| formula | space group | system | theory | remark | result | measured |
|---|---|---|---|---|---|---|
| diaspore (AlO(OH)) | Pnma | temperature: 300 | r²SCAN | - | phonon thermal conductivity κ_ph in the direction where it is highest, from the Boltzmann equation with r2SCAN at 300 K 44.03 W m-1 K-1; Tr(κ_L)/3 of the isotopically pure material at 300 K (BTE, r2SCAN functional) 29.05 W m-1 K-1; r2SCAN BTE 4ph share of heat-carrying phonon scattering at T = 300 K 5.0 %; phonon mean free path at 50% cumulative lattice thermal conductivity at 300 K (BTE, r2SCAN) 28.2 nm; lattice thermal conductivity along the a axis at 300 K from the Boltzmann transport equation with r2SCAN 21.58 W m-1 K-1; phonon thermal conductivity along b at 300 K from r²SCAN Boltzmann transport calculations 21.30 W m-1 K-1 | AlO(OH) (Pmn21): thermal conductivity 10.9 W/(m K) (polycrystal, 295 K, time-domain thermoreflectance) |
| chalcopyrite CdSnP2 | I-42d | temperature: 300 | r²SCAN+rVV10 | - | phonon thermal conductivity κ_ph in the direction where it is highest, from the Boltzmann equation with r2SCAN at 300 K 16.87 W m-1 K-1; Tr(κ_L)/3 of the isotopically pure material at 300 K (BTE, r2SCAN functional) 17.52 W m-1 K-1; r2SCAN BTE 4ph share of heat-carrying phonon scattering at T = 300 K 18.7 %; phonon mean free path at 50% cumulative lattice thermal conductivity at 300 K (BTE, r2SCAN) 312.5 nm; lattice thermal conductivity along the a axis at 300 K from the Boltzmann transport equation with r2SCAN 16.69 W m-1 K-1; phonon thermal conductivity along b at 300 K from r²SCAN Boltzmann transport calculations 16.69 W m-1 K-1 | thermal conductivity 14 W/(m K) (chalcopyrite, 300 K) |
| ThMnSbN | P4/nmm, #129 | temperature: 300 | r²SCAN | without scattering by spins | phonon thermal conductivity κ_ph in the direction where it is highest, from the Boltzmann equation with r2SCAN at 300 K 10.56 W m-1 K-1; Tr(κ_L)/3 of the isotopically pure material at 300 K (BTE, r2SCAN functional) 7.94 W m-1 K-1; lattice thermal conductivity along the a axis at 300 K from the Boltzmann transport equation with r2SCAN 10.56 W m-1 K-1; phonon thermal conductivity along b at 300 K from r²SCAN Boltzmann transport calculations 10.56 W m-1 K-1; phonon thermal conductivity along the c axis at 300 K from r2SCAN Boltzmann transport calculations 2.62 W m-1 K-1 | - |
| 2H-AuAlO2 | P63/mmc | temperature: 300 | r²SCAN | - | phonon thermal conductivity κ_ph in the direction where it is highest, from the Boltzmann equation with r2SCAN at 300 K 39.63 W m-1 K-1; Tr(κ_L)/3 of the isotopically pure material at 300 K (BTE, r2SCAN functional) 38.12 W m-1 K-1; r2SCAN BTE 4ph share of heat-carrying phonon scattering at T = 300 K 11.7 %; phonon mean free path at 50% cumulative lattice thermal conductivity at 300 K (BTE, r2SCAN) 48.4 nm; lattice thermal conductivity along the a axis at 300 K from the Boltzmann transport equation with r2SCAN 39.63 W m-1 K-1; phonon thermal conductivity along b at 300 K from r²SCAN Boltzmann transport calculations 39.63 W m-1 K-1 | - |